DFT (LDA) predicts that InSbSeTe2 (No. 160) has a formation energy from the elements of -0.24 eV per atom. optB86b-vdW predicts that 4Hb-TaSe2 (P63/mmc) (remark: doubtful: it includes the strain energy of another functional's geometry) has a formation energy from the elements of -0.81 eV per atom. PET-MAD-S 1.6+D3(BJ) (machine-learned potential) predicts that Mo4S5TeSe2 (No. 6) has a formation energy from the elements of -0.87 eV per atom. DFT-r2SCAN gives MnP (No. 62) (remark: doubtful: it includes the strain energy of another functional's geometry) a formation energy from the elements of -0.53 eV per atom. Measurements on it find a formation enthalpy of -103.9 kJ/mol (powder). MACE-MPA-0 (machine-learned potential) gives a sheet of NbW2S4Se2 (Cm) (1 layer) (remark: doubtful: it includes the strain energy of another functional's geometry) a formation energy from the elements of -0.82 eV per atom. WC predicts that Co3Ag (No. 221) (remark: doubtful: it includes the strain energy of another functional's geometry) has a formation energy from the elements of 0.37 eV per atom. DFT-PBE predicts that MgZnCd2O4 (No. 38) (remark: doubtful: it includes the strain energy of another functional's geometry) has a formation energy from the elements of -1.46 eV per atom. TPSS gives Sr2GaVO6 (No. 225) (remark: doubtful: it includes the strain energy of another functional's geometry) a formation energy from the elements of -2.59 eV per atom. MACE-MPA-0 (machine-learned potential) gives HfZrSi2O8 (No. 6) a formation energy from the elements of -3.12 eV per atom. PET-OMat-S+D3(BJ) (machine-learned potential) gives TeSe11 (No. 5) a formation energy from the elements of 0.00 eV per atom. PET-MAD-S 1.6 (machine-learned potential) gives In6AlGaTe8 (No. 38) a formation energy from the elements of -0.41 eV per atom. r2SCAN+rVV10 gives PbSnCl4 (No. 31) a formation energy from the elements of -1.34 eV per atom. DFT-PBE gives LiGeSi (No. 160) a formation energy from the elements of -0.06 eV per atom. DFT (LDA) gives Na3In (No. 139) (remark: doubtful: it includes the strain energy of another functional's geometry) a formation energy from the elements of -0.06 eV per atom. MACE-MPA-0 (machine-learned potential) gives MnP-type WP a formation energy from the elements of -0.42 eV per atom. DFT-PBEsol gives BaSrC4N4S4 (No. 5) a formation energy from the elements of -0.48 eV per atom. DFT-PBE gives Mg3Pr (Fm-3m) (remark: not the ground state) a formation energy from the elements of -0.05 eV per atom. Experiment gives it a formation enthalpy of -0.121 eV/atom. DFT (LDA) gives Sn2SSe3 (C2/m) a formation energy from the elements of -0.36 eV per atom. DFT-PBEsol predicts that a sheet of NbWS2TeSe has a formation energy from the elements of -0.71 eV per atom. DFT-PBE predicts that Bi8Te3Se3 (No. 12) has a formation energy from the elements of -0.22 eV per atom. SevenNet-l3i5 (machine-learned potential) gives ZrTiO4 (No. 12) a formation energy from the elements of -3.18 eV per atom. As measured, ZrTiO4 (alloy, Pbcn) has a formation enthalpy of -2024 kJ/mol (298 K, oxide-melt solution calorimetry). DFT-PBE predicts that K2Na5AgSe4 (No. 8) has a formation energy from the elements of -0.94 eV per atom. MACE-MPA-0 (machine-learned potential) predicts that a freestanding sheet of HfTe2 (No. 164) (1-layer) (remark: doubtful: it includes the strain energy of another functional's geometry) has a formation energy from the elements of -0.84 eV per atom. DFT-PBE gives PdNiGe2 (No. 31) a formation energy from the elements of -0.32 eV per atom.